DFT results

Crystal	Symmetry	System	Theory	Remark	Average volume per atom [Å3/atom]	lab value
TaV3P2	I4mm	-	HSE06 hybrid DFT	-	13.2	-
HfO2	P4_2/nmc, #137	-	DFT-LDA	-	10.6	HfO2 (P21/c): volume = 11.53 Å³/atom (diffraction)
CdSb2	Pna2_1, #33	-	r2SCAN meta-GGA	-	36.0	-
chalcopyrite ZnSiN2	-	-	r2SCAN meta-GGA	-	10.2	-
ZrSc2N3	Immm, #71	-	DFT (PBEsol)	-	11.3	-
Zn2Ag2TeO6	C2/m, #12	under 4 GPa	DFT (PBEsol)	-	13.1	-
InZnGaAl2	I4mm	-	PBEsol+D3	-	18.4	-
CaSiN2	I-42d, #122	-	r2SCAN meta-GGA	-	12.0	CaSiN2 (Pbca): volume = 12.11 Å³/atom (150 K, diffraction)
ordered Zn0.5Cd0.5At2	P222_1, #17	-	r2SCAN meta-GGA	-	44.3	-
Mg2CaPAs	Cm, #8	-	rev-vdW-DF2	-	22.3	-
CdAs2	P-3m1, #164	-	r2SCAN meta-GGA	-	22.0	-
In4Au2Ni	R-3m, #166	-	SevenNet-0 (machine-learned potential)	-	22.0	-
Na3CrH6	R-3	-	r2SCAN meta-GGA	-	11.2	-
Pb3SnSTeSe2	Pmm2, #25	+2% uniaxial deformation along [100]	PET-OMat-S (machine-learned potential)	-	30.7	-
ordered Na0.5Li0.5S	P-6m2, #187	-	TPSS	-	20.0	-
MgCaK2As2	P-4m2, #115	-	r2SCAN meta-GGA	-	29.9	-
Ba2SrMg2P4	C2/m	-	r²SCAN+rVV10	-	26.1	-
ordered Cd0.25Hg0.75O	Pm, #6	-	optB86b-vdW	-	15.6	-
NiAs-type NbS	-	biaxial ε∥ = +1.5%, (10-10) plane	r2SCAN meta-GGA	-	15.8	unstrained NbS (P63/mmc): volume = 15.42 Å³/atom (diffraction)
SnAgCsCl6	P312, #149	-	PET-MAD-S 1.6 (machine-learned potential)	-	34.6	-
Ag2CaSiS4	I-42m, #121	-	vdW-DF-C09	doubtful: it relaxed to a cell whose proportions differ from the given one's by over 8%	22.3	-
VRuIrGa	F-43m	at 3 GPa	DFT (PBEsol)	-	13.3	-
RhIrW2	Cmmm, #65	-	BLYP	-	15.7	-
AlZn2Ti3	P4/mmm, #123	-	r²SCAN+SOC	-	15.4	-
BaCaAu2P2	P-3m1	-	DFT (PBEsol)	-	22.4	-
IrWTa2	Fm-3m, #225	-	HSE06 hybrid DFT	-	16.3	-
Sn2TiO4	P-3m1	-	r²SCAN+rVV10	-	16.6	-
CuSc2O4	P4/ncc, #130	-	DFT (PBEsol)	not the ground state	11.0	-
Zn2SnSiBiAs3	P1	-	DFT (PBEsol)	-	25.1	-
InGaPBi	P3m1	-	AM05	-	28.9	-
ordered TiAuCuIn0.5Al0.5	P-4m2, #115	-	HSE06 hybrid DFT	-	15.9	-
In3Ti4	P6/mmm, #191	-	HSE12s+SOC	-	18.8	-